ordered Sn<sub>0.5</sub>Si<sub>0.5</sub>O<sub>2</sub> (Pmn2<sub>1</sub>) by DFT (r2SCAN) -> cell parameter a 2.958 Å, lattice parameter b 9.071 Å, lattice parameter c 4.423 Å, calculated density 5.899 g/cm³, mean NN distance 1.856 Å
ordered Ge<sub>0.5</sub>Si<sub>0.5</sub>O<sub>2</sub> (Cmmm), uniaxial [010] strain of +2% by DFT-PBE -> ε<sub>s</sub> 15.8
GaYN<sub>2</sub> (R-3m) by PET-OMat-S (machine-learned potential) (remark: without LO-TO splitting) -> highest Γ-point phonon frequency 558 cm-1
ordered Sn<sub>0.125</sub>Si<sub>0.875</sub>C (R3m) by DFT-PBEsol (remark: doubtful: it includes the strain energy of another functional's geometry) -> E<sub>f</sub> 0.00 eV atom⁻¹
In<sub>2</sub>Cd (Fm-3m) by SevenNet-0 (machine-learned potential) -> min. optical phonon freq. at Γ (imag. as negative) 72.06 cm-1
Ti<sub>2</sub>CN (R-3m) by DFT (r2SCAN) -> average volume per atom 9.8 Å³ per atom
vacancy-ordered double perovskite Cs2SnCl6 (Fm-3m), +2.4% biaxial strain in the (001) plane by DFT-PBEsol -> average electron effective mass 0.58 m_0
layered alpha-AlLiO<sub>2</sub> by DFT-PBEsol -> E<sub>f</sub> -2.83 eV atom⁻¹ [measured: AlLiO2 (P41212): formation enthalpy = -1188 kJ/mol, or -3.079 eV/atom (298.15 K, isoperibol solution calorimetry)]
ZrLi<sub>4</sub>CO<sub>6</sub> (C2) by r²SCAN+rVV10 -> average electron effective mass 1.47 m_0
ZnMg<sub>2</sub>O<sub>3</sub> (P-3m1), +1% (0001) biaxial strain by PBEsol+U -> calculated direct gap E<sub>g</sub>,dir 3.627 eV
SnCs<sub>2</sub>BrClI<sub>4</sub> (I4mm) by PBE0@PBE -> calculated bandgap energy 1.98 eV
NiTiSi<sub>2</sub> (P4/mmm), +3% (001) biaxial strain by PET-OMat-S (machine-learned potential) -> min. optical phonon freq. at Γ (imag. as negative) 91.89 cm-1